DFT results

Within r²SCAN, Ga3LiMo2 (space group P4132) is found to have an energy of formation of -0.07 eV/atom.
Within r²SCAN, Ge2KN3 (space group Cmc21) is found to have an energy of formation of -0.27 eV/atom.
Within r²SCAN, AsBa3CdKS3 (space group R3m) is found to have an energy of formation of -1.74 eV/atom.
TmTaO4 (space group P2/c) was studied in HSE, where its energy of formation equals -3.42 eV/atom.
Within r²SCAN, AlN2Ta (space group P63/mmc) is found to have an energy of formation of -1.39 eV/atom.
Within r²SCAN, BaMg2N2 (space group P-3m1) is found to have an energy of formation of -0.76 eV/atom.
Within r²SCAN+U, CrMg24O30V5 (space group P1) is found to have an energy of formation of -2.84 eV/atom.
MgRbSb (space group Cmcm) was studied in r²SCAN, where its energy of formation equals -0.69 eV/atom.
Within r²SCAN, Ag2Al2CTa2 (space group R-3m) is found to have an energy of formation of -0.30 eV/atom.
Within r²SCAN+rVV10, Bi2CdO4 (space group P21/c) is found to have an energy of formation of -1.30 eV/atom.
Within r²SCAN, Sr23Si8XeO40 (space group P4) is found to have an energy of formation of -3.10 eV/atom.
Ag7As8CuO32Sr8 (space group C2) was studied in r²SCANh, where its energy of formation equals -1.82 eV/atom.
InMgSbTe (space group Pmn21) was studied in r²SCAN+rVV10, where its energy of formation equals -0.56 eV/atom.
Cu6NiZn8 (space group P-3m1) was studied in r²SCAN, where its energy of formation equals -0.12 eV/atom.
Zr4CuAl7 (space group P-3m1) was studied in r²SCAN, where its energy of formation equals -0.59 eV/atom.
Li6Ti12Cu2B32Br (space group R-3m) was studied in r²SCAN, where its energy of formation equals -0.84 eV/atom.
Experimentally, ZrTiO4 (alloy, Pbcn) has a formation enthalpy of -2024 kJ/mol (298 K, oxide-melt solution calorimetry). Within r²SCAN, ZrTiO4 (zirconium titanate) (space group C2/c) is found to have an energy of formation of -3.54 eV/atom.
Within r²SCAN+rVV10, CsS3Se3 (space group P-1) is found to have an energy of formation of -0.36 eV/atom.
K2Te2Zn (space group Ibam) was studied in r²SCAN, where its energy of formation equals -1.05 eV/atom.
Within r²SCAN+rVV10, F6PaRb (space group Cmme) is found to have an energy of formation of -3.91 eV/atom.
Within r²SCAN, PrBO3 (space group Pnma) is found to have an energy of formation of -3.28 eV/atom.
Within r²SCAN, O7Sn3Zn (space group P-1) is found to have an energy of formation of -1.78 eV/atom.
Be2TiN2 (space group P63/mmc) was studied in r²SCAN, where its energy of formation equals -1.30 eV/atom.
Within r²SCAN, Cu2Li2SeSiTe3 (space group Pnma) is found to have an energy of formation of -0.51 eV/atom.